Within revPBE, trigonal Zn2CaN2 (space group P-3m1, no. 164) is found to have a me* of 0.14 m_0. Within PBE+D3(BJ), rhombohedral cadmium germanium nitride (CdGeN2) (space group R-3m, no. 166) (at the lattice parameters of ZnGeN2) (remark: doubtful) is found to have a me* of 0.61 m_0. Within GGA-PBEsol, CaAl2Si2-type Mg2BaAs2 is found to have a me* of 0.36 m_0. Within r2SCAN+D4, trigonal Al2PSb (space group P3m1, no. 156) is found to have a me* of 0.18 m_0. Within r²SCAN, CsAu3Te2 (space group P-3m1) is found to have a me* of 0.31 m_0. zincblende cadmium selenide (space group F-43m, no. 216) (+2.4% equibiaxial strain in (111), other strain components zero) was studied in rSCAN, where its me* equals 0.09 m_0. Experiment gives CdSe (F-43m) an electron mass of 0.119 m_e (film, doped, 10.5 nm, 4.2 K, cyclotron resonance). Within r²SCAN, lithium niobite (LiNbO2) (at 16 GPa) is found to have a me* of 1.42 m_0. trigonal AlInP2 (space group P3m1, no. 156) (-4.5% (0001) biaxial strain) was studied in GGA-PBE, where its me* equals 0.36 m_0. Within GGA-PBE, beta-cesium chloride is found to have a me* of 0.43 m_0. vacancy-ordered double perovskite Cs2SnCl6 (space group Fm-3m) (-1% biaxial strain in the (001) plane) was studied in r²SCAN, where its me* equals 0.59 m_0. Within rSCAN, rhombohedral HfSiC2 (space group R3m, no. 160) (under uniaxial strain of -2% in the [0001] direction) (remark: doubtful) is found to have a me* of 0.54 m_0. trigonal ZnCdMgTe3 (space group P3m1, no. 156) was studied in LDA, where its me* equals 0.09 m_0.